When CsRbNa$_{2}$SeS (space group Pm) is calculated with HSE, the calculated E$_{g}$ is 3.07 eV.
We ran LDA+SOC on CeGa (space group Cmcm) and found that its calculated E$_{g}$ is 0.00 eV.
We ran HSE on Y$_{5}$Cu$_{4}$Al (space group P4/mmm) (at the lattice parameters of Sc$_{5}$Cu$_{4}$Al) and found that its calculated E$_{g}$ is 0.00 eV.
We ran HSE on Cs$_{2}$CdSnTeSe$_{3}$ (space group Cm) (at the lattice parameters of Cs$_{2}$ZnSnTeSe$_{3}$) and found that its calculated E$_{g}$ is 2.59 eV.
When NiSc (space group Pm$\bar{3}$m) is calculated with HISS, the calculated E$_{g}$ is 0.00 eV.
We ran DSH on Ga$_{2}$SiGeO$_{6}$ (space group P31m) and found that its calculated E$_{g}$ is 6.00 eV.
When Cr5Ir (space group P4/mmm) is calculated with AM05, the calculated E$_{g}$ is 0.00 eV.
We ran GGA-PBEsol on Ba$_{2}$ScBiO$_{6}$ (space group P4/mmm) (ordered, space group P4/mmm, 67% unlike pairs) and found that its calculated E$_{g}$ is 0.79 eV.
As measured, Sr2PbO4 (Pbam) has an optical gap of 1.75 eV (roughly, at room temperature, by diffuse reflectance, on a powder). We ran M08-SO on Sr2PbO4 (space group P21/c) and found that its calculated E$_{g}$ is 5.72 eV.
We ran HSE06+D3(BJ) on C$_{4}$H$_{10}$F$_{4}$GeS$_{2}$ (space group P2$_{1}$/c) (at a pressure of 1.5 GPa) and found that its calculated E$_{g}$ is 6.00 eV.
Measurements on ZnO2 (Pa-3) find a band gap of 4.5 eV (nanostructure, optical measurement). We ran HSE on ZnO$_{2}$ (space group Pa$\bar{3}$) (-3% uniaxial strain parallel to [111]) and found that its calculated E$_{g}$ is 4.47 eV.
We ran GGA-PBEsol on CoPd5 (space group R32) (-2% biaxial strain in the (0001) plane) and found that its calculated E$_{g}$ is 0.00 eV.
We ran MS-B86bl on BaZnCd$_{6}$ (space group P4/mmm) (under biaxial strain of -1% in the (110) plane) and found that its calculated E$_{g}$ is 0.00 eV.
We ran HSE on MnFe$_{5}$CoGe (space group Cm) and found that its calculated E$_{g}$ is 0.00 eV.
When W$_{2}$ZrS$_{5}$Te (space group P3m1) is calculated with GFN1-xTB (tight binding) (remark: doubtful: it relaxed to a cell whose proportions differ from the given one's by over 8%), the calculated E$_{g}$ is 0.13 eV.
When Li$_{3}$Nb$_{2}$S$_{11}$ (space group C2/c) is calculated with DSH, the calculated E$_{g}$ is 2.42 eV.